Simulation summary

Formula & Space group & System & Theory & Volume [Å³ per atom] & measured \\
\hline
AlBAs$_{2}$ & P-4m2 & +1% (001) biaxial strain & r2SCAN & 18.4 & - \\
B2 ScCd & Pm-3m & - & r2SCAN & 21.9 & - \\
ZrSiC$_{2}$ & R3m & - & r2SCAN & 13.4 & - \\
rutile SnO$_{2}$ & - & +4.5% (001) biaxial strain & PET-OMat-S (machine-learned potential) & 13.5 & unstrained SnO2 (P42/mnm): volume 11.92 Å³/atom (diffraction) \\
Zn$_{3}$S$_{2}$Se & I-4m2 & - & PET-MAD-S 1.6 (machine-learned potential) & 20.6 & - \\
LaRh2B2C & I4/mmm & - & r2SCAN & 13.0 & - \\
YNi$_{2}$B$_{2}$C & I4/mmm & - & r2SCAN & 10.7 & - \\
NiPtAl & I4mm & - & PET-OMat-S (machine-learned potential) & 13.2 & - \\
Sr$_{4}$SO$_{3}$ & Pm-3m & - & PET-OMAD-S (machine-learned potential) & 19.7 & - \\
body-centered cubic Mo & - & - & MEAM (force field) & 15.6 & volume 15.58 Å³/atom (diffraction) \\
hexagonal close-packed Re & - & - & LAK & 15.0 & volume 14.71 Å³/atom (diffraction) \\
CuWAl$_{6}$ & P4/mmm & - & SevenNet-l3i5 (machine-learned potential) & 14.7 & - \\